Simulation summary

r2SCAN predicts that the (210) surface plane of potassium lanthanum technetium oxide (KLaTc₂O₆) (No. 31) has a specific surface energy of 1.42 J/m^2.

r²SCAN+rVV10 predicts that Nb₂Cu₃N₃S (No. 38) has a mass per unit volume of 7.31 g/cc, a signed distance to the hull of all other phases (positive above) of 239 meV/atom, a cohesive energy of 5.33 eV per atom and a DOS at the Fermi level of 0.32 per eV per atom.

diffusion Monte Carlo on cohesion (with LDA's fixed nodes, against r²SCAN) predicts that Cs₇CNCl₆ (No. 1) has a cohesive energy correction ΔE_coh from diffusion quantum Monte Carlo of 0.05 eV per atom.

HSE06 gives sodium nickelate (No. 33) a theoretical direct gap Eg^dir of 3.37 eV and a mass per unit volume of 3.61 g/cc. In the lab, NaNiO2 (monoclinic low-temperature form, C2/m) shows a density of 4.72 g/cm³.

r²SCAN+rVV10 gives Pt2Se (P-1) (no spin) a formation energy of -0.26 eV per atom.

r²SCAN+U predicts that nickel zirconium oxide (Ni₃ZrO₅) (No. 7) has a cell volume per atom of 10.4 Å^3/atom.

a learned potential, on a structure that the potential relaxed and DFT didn't predicts that gold scandium telluride (AuScTe₃) (No. 10) has a MLIP-relaxed volume (no DFT relaxation) of 29.66 Å^3/atom, an E_f (MLIP energy and geometry, not DFT-relaxed) of -0.596 eV per atom and a MLP-predicted formation energy with respect to competing phases for a structure relaxed by the MLP only, without DFT of 128 meV/atom.

r2SCAN gives copper oxide (Cu₇O₃) (No. 47) a mass per unit volume of 7.40 g/cc, a cohesive energy of 4.00 eV per atom and a DOS at the Fermi level of 0.18 per eV per atom.

r²SCAN+rVV10 predicts that GeSb2Po2Te2 (R-3m) has a formation energy of -0.07 eV per atom.

r²SCAN+DMFT at 600 K with a fixed double counting predicts that the Ti-Cr-Sn compound Ti₃CrSn₈ (No. 5) (double counting: fixed, bands: r2scan, kelvin: 600) has a magnetic-ion PDOS normalized to the total DOS at the poorer DMFT gap edge (0 when the gap is absent or determined by a wide band) of 0.00 %.

r2SCAN gives sodium calcium ruthenium oxide (NaCa₃RuO₆) (No. 167) an elastic shear modulus of 63 GPa and a Young's modulus of 159 GPa.

rev-vdW-DF2 gives nitrogen dioxide (No. 2) a cell volume per atom of 12.9 Å^3/atom. Experiment gives NO2 (P21/c) a volume of 13.54 Å³/atom (228 K, diffraction).

r²SCAN+rVV10 gives MoGe4P4 (P-1) a theoretical band gap Eg of 0.00 eV.

r²SCAN+U gives sodium copper oxide (Na₂Cu₃O₄) (No. 12) a mass per unit volume of 5.07 g/cc and a signed distance to the hull of all other phases (positive above) of 19 meV/atom.

diffusion Monte Carlo on cohesion (with LDA's fixed nodes, against r²SCAN+rVV10) predicts that anti-Ruddlesden–Popper Ba₄As₂O (No. 139) has a cohesive energy correction ΔE_coh from diffusion quantum Monte Carlo of -0.27 eV per atom.

r2SCAN gives vanadium molybdenum germanide (VMo₂Ge₂) (No. 127) a mass per unit volume of 8.56 g/cc, a signed distance to the hull of all other phases (positive above) of 234 meV/atom, a cohesive energy of 4.77 eV per atom and a DOS at the Fermi level of 0.56 per eV per atom.